Simulation summary

As₂SO₂ (space group P1), ordered, space group P1, 56% unlike pairs by SCAN → computed energy gap 2.95 eV
CuCNS (space group P63mc), -2.4% uniaxial strain along [1-100], other dimensions held by PBEsol → average distance from each atom to its closest neighbor 1.466 Å, distance from nitrogen to the closest atom in its first coordination shell 1.174 Å, distance from N to its farthest first-shell neighbor 1.174 Å
Pb₂Ge₃HgTe₆ (space group C2/m), at the lattice parameters of Pb₂Sn₃HgTe₆ by vdW-DF-cx → density of states N(E) averaged over approximately EF ± 0.4 eV 0.374 states/eV per atom
NbRu₅C₄ (space group P4/mmm) by PET-OMat-S (machine-learned potential) (remark: without LO-TO splitting) → highest phonon wavenumber at q = 0 (without LO–TO splitting) 527 cm^-1
TiFe₅ (space group F4̄3m) by PBEsol (remark: without LO-TO splitting) → highest phonon wavenumber at q = 0 (without LO–TO splitting) 455 cm^-1
In₂Ge (space group Fm3̄m) by vdW-DF-cx → lowest zone-center optical phonon frequency (negative if imaginary) 92.98 cm^-1
Co₂Au₁₀InSn₃ (space group Cm), spin-restricted by HSE06 (remark: doubtful: it relaxed to a cell whose proportions differ from the given one's by over 8%) → computed energy gap 0.00 eV
LaCuO₃ (space group R3̄c), (0001) in-plane biaxial strain of +1% by HSE06 → density of states N(E) averaged over approximately EF ± 0.2 eV 0.164 states/eV per atom
C2H4Sb4 (space group Cc) by DD-r²SCANH → computed energy gap 1.76 eV
MnCo₄Al₂Cd (space group Pmmm) by r2SCAN → density of states N(E) averaged over approximately EF ± 0.2 eV 0.472 states/eV per atom, spin polarization ratio near the Fermi energy 20.48 %, maximum local spin moment 3.063 Bohr magnetons
LaYTi₂O₆ (space group P4/mmm) by r2SCAN → average volume per atom 11.9 Å^3/atom
YTiVIr2 (space group I-4m2) by PBEsol → E_f -0.66 eV per atom
tantalum ditelluride (space group R3m), under an applied pressure of 6 GPa by r²SCAN+D3(BJ) → average volume per atom 24.2 Å^3/atom; vs experimental value: TaTe2 (C2/m) at ambient pressure: volume = 26.32 Å³/atom (diffraction)
Cs₄BiSbO₅ (space group Cm) by HSE06 → computed energy gap 3.82 eV
InAl₃Sb₂As₂ (space group R3m), (0001) in-plane biaxial strain of -2.25% by MACE-MPA-0 (machine-learned potential) → elastic strain energy 8.979 meV/atom, mean biaxial stress (tension positive) -2.352 GPa
C4H5NO3 (space group P212121), at 4 GPa by LDA (remark: doubtful) → directional harmonic mean hole mass ⟨1/mh*⟩⁻¹ 5.105 m_e